hexagonal KAu₅ [#191]; r2SCAN meta-GGA; computed electronic band gap: 0.0 eV
tetragonal TbAgS₂ [#113]; HSE06 hybrid DFT (remark: 4f levels left out); computed electronic band gap: 2.2 eV
Cs2NaCeF6 [Fm-3m]; HSE06 hybrid DFT; computed electronic band gap: 4.3 eV
orthorhombic copper indium sulfide (CuInS₂) [#33]; HSE06 hybrid DFT; computed electronic band gap: 1.2 eV; vs lab value: CuInS2 (chalcopyrite, I-42d): band gap 1.53 eV
tetragonal Sc₂Os [#139]; r2SCAN meta-GGA; computed electronic band gap: 0.0 eV
EuGa2H8 [P-1]; r2SCAN meta-GGA; computed electronic band gap: 0.8 eV
hexagonal ThUAu₄ [#191]; r2SCAN meta-GGA; computed electronic band gap: 0.0 eV
monoclinic RbAl(SeO₄)₂ [#12]; DD-r²SCANH with spin-orbit coupling; computed electronic band gap: 8.5 eV
monoclinic silver bismuth tetraiodide (AgBiI₄) [#10]; r²SCAN+rVV10; computed electronic band gap: 1.5 eV; vs lab value: AgBiI4 (rudorffite, hexagonal setting, R-3m): band gap 1.72 eV (powder, UV-vis diffuse reflectance)
orthorhombic Ba₈(O₂)₉ [#69]; HSE06 hybrid DFT; computed electronic band gap: 1.0 eV
Lu3YTe6 [C2/m]; HSE06 hybrid DFT; computed electronic band gap: 1.2 eV
orthorhombic thallium cadmium triiodide (TlCdI₃) [#62]; HSE06 hybrid DFT; computed electronic band gap: 2.8 eV
monoclinic bismuth dioxide (BiO₂) [#15]; r2SCAN meta-GGA; computed electronic band gap: 1.6 eV; vs lab value: optical gap 2.0 eV (monoclinic, powder, UV-Vis diffuse reflectance)
tetragonal Th₅C₂As₄ [#87]; r2SCAN meta-GGA; computed electronic band gap: 0.0 eV
tetragonal AgZn₂InTe₄ [#121]; HSE06 hybrid DFT; computed electronic band gap: 1.5 eV
triclinic Zr₂Mo₂I₅Cl₉ [#1]; r²SCAN+U; computed electronic band gap: 2.5 eV
trigonal MgGaSbTe [#156]; HSE06 hybrid DFT; computed electronic band gap: 0.5 eV
triclinic SiBPO₆ [#1]; an optimally tuned hybrid; computed electronic band gap: 10.5 eV
tetragonal Bi₂Th₃O₈I₂ [#139]; HSE06 hybrid DFT; computed electronic band gap: 2.4 eV
tetragonal BiHgO₂Cl [#129]; HSE06 hybrid DFT; computed electronic band gap: 2.3 eV
tetragonal Ca₂Sb [#139]; HSE06 hybrid DFT; computed electronic band gap: 0.4 eV
triclinic IrSi₃BAs₄ [#1], start: r²SCAN; GW (G0W0 from r²SCAN); computed electronic band gap: 2.3 eV
RbNaSiF6 [F-43m]; DD-r²SCANH with spin-orbit coupling; computed electronic band gap: 14.2 eV
trigonal CsCd₂Cl₅ [#164]; HSEsol; computed electronic band gap: 4.2 eV
orthorhombic LiGdTi₂O₆ [#31]; r²SCAN+U; computed electronic band gap: 3.4 eV
tetragonal KAgTe [#129]; HSE06 hybrid DFT; computed electronic band gap: 1.7 eV
Tl2PtSe2 [Cmmm]; HSE06 hybrid DFT; computed electronic band gap: 0.2 eV
orthorhombic Li₃BeF₅ [#31]; TASK; computed electronic band gap: 11.7 eV
black dioptase (CuSiO3) [R-3]; r2SCAN meta-GGA; computed electronic band gap: 1.8 eV; vs lab value: band gap 3.52 eV (dehydrated dioptase, powder, 300 K, UV-VIS reflectance)
triclinic Hf₄TaNb₃O₁₈ [#1]; HSE06 hybrid DFT; computed electronic band gap: 4.0 eV
monoclinic LiLaP₂ [#11]; r2SCAN meta-GGA; computed electronic band gap: 0.0 eV
orthorhombic CsPaSe₃ [#63]; HSE06 hybrid DFT; computed electronic band gap: 2.0 eV